Formula, Space group, System, Theory, Remark, Top optical phonon [cm-1], expt.
K4H2ClBr, P2/m, +1.5% biaxial strain in the (001) plane, PBEsol+D3, without LO-TO splitting, 602, -
ordered Ge0.3Si0.7, R3m, +0.75% (0001) biaxial strain, Tersoff (force field), without LO-TO splitting, 516, "Ge0.3Si0.7 (alloy, Fd-3m): highest zone-centre phonon = 499 cm⁻¹ (film, Raman)"
L12 trinickel silicide, -, -, DFT-HSE06, without LO-TO splitting, 333, -
ordered CaS0.2Se0.8, Immm, -, DFT-r2SCAN, without LO-TO splitting, 269, -
calcium disulphide (CaS2), I4/mcm, -, DFT-PBEsol, without LO-TO splitting, 482, -
MgCd2WO6, R3, at 7.5 GPa, DFT-r2SCAN, without LO-TO splitting, 857, -
2H-vanadium(IV) telluride, -, -, rVV10, without LO-TO splitting, 267, -
MgCdHgSe3, P3m1, -, DFT-PBEsol, without LO-TO splitting, 280, -